formula & space group & case & functional & remark & calculated bandgap [eV] & lab value \\
\hline
Pb₃(BO₃)₂ & No. 12 & - & HSE06+D3 & - & 3.8 & - \\
olivine-type Ca₂GeO₄ & - & - & hybrid DFT (HSE06) & - & 5.5 & - \\
Sc2Ni3 & Cmce & - & DFT (r2SCAN) & - & 0.0 & - \\
Ag16Cd7TcSi8O32 & P1 & - & HSEsol & - & 0.6 & - \\
rhombohedral ErOF & - & - & hybrid DFT (HSE06) & 4f levels left out & 6.9 & - \\
Ra3Nb4O13 & C2/c & - & hybrid DFT (HSE06) & - & 5.5 & - \\
Bi₃InTe₆ & No. 160 & - & r²SCANh & - & 0.8 & - \\
Pr₃Ir₄Si₄ & No. 71 & - & DFT (r2SCAN) & 4f levels left out & 0.0 & - \\
Y₆UO₁₂ & No. 148 & - & DD-r²SCANH with spin-orbit coupling & - & 4.5 & - \\
InSbSe & C2/m & - & G0W0 with spin-orbit coupling & - & 1.6 & - \\
Zr₁₀Sb₇ & No. 51 & treated as non-magnetic & DFT (r2SCAN) & - & 0.0 & - \\
gamma-Li₂BeSiO₄ & - & - & hybrid DFT (HSE06) & - & 7.7 & - \\
PtGeSe & No. 29 & - & r²SCANh & - & 1.0 & - \\
alpha-SrCN₂ & No. 62 & - & hybrid DFT (HSE06) & - & 4.8 & - \\
Ra2Y2O5 & Pbam & - & hybrid DFT (HSE06) & - & 4.1 & - \\
CuZnAuSiSe₂S₂ & No. 4 & - & DFT (r2SCAN) & - & 1.5 & - \\
Bi₃AsTe₆ & No. 160 & - & hybrid DFT (HSE06) & without spin-orbit coupling & 0.5 & - \\
Mg₂Ga₂O₅ & No. 160 & - & DFT (r2SCAN) & - & 3.1 & - \\
Bi16O25 & I-42m & - & DFT (r2SCAN) & - & 0.2 & - \\
InNbO3 & C2/m & - & G0W0 with spin-orbit coupling & - & 3.3 & - \\
stannite-type CuZn₂InSe₄ & - & - & r²SCANh & - & 1.4 & - \\
ZrSnO₄ & No. 65 & - & DD-RSH-CAM with spin-orbit coupling & - & 5.2 & - \\
Hg₃In₂Se₆ & No. 5 & - & G0W0 with spin-orbit coupling & - & 1.1 & - \\
TlTeS & No. 14 & - & r²SCAN+rVV10 & - & 0.3 & - \\
Bi2Te3 & C2/m & - & r²SCAN+rVV10 & without spin-orbit coupling & 0.3 & Bi2Te3 (phase not stated): band gap = 0.15 eV (approximate value) \\
Ni₃Ge₂ & No. 166 & - & DFT (r2SCAN) & - & 0.0 & - \\
LiNi₂O₄ & No. 74 & - & r²SCAN+U & - & 0.5 & - \\
Pb₂GeO₄ & No. 135 & - & G0W0 with spin-orbit coupling & - & 3.3 & - \\
wurtzite GaAs & - & - & hybrid DFT (HSE06) & - & 1.4 & GaAs (zincblende, F-43m): band gap = 1.42 eV (300 K, spectroscopic ellipsometry) \\
ZnBeO2 & I-42d & - & hybrid DFT (HSE06) & - & 4.6 & - \\
Ca₁₆RhSi₇O₃₂ & No. 1 & - & hybrid DFT (HSE06) & - & 2.5 & - \\
Ca₂AgSbO₆ & No. 14 & - & hybrid DFT (HSE06) & - & 2.6 & - \\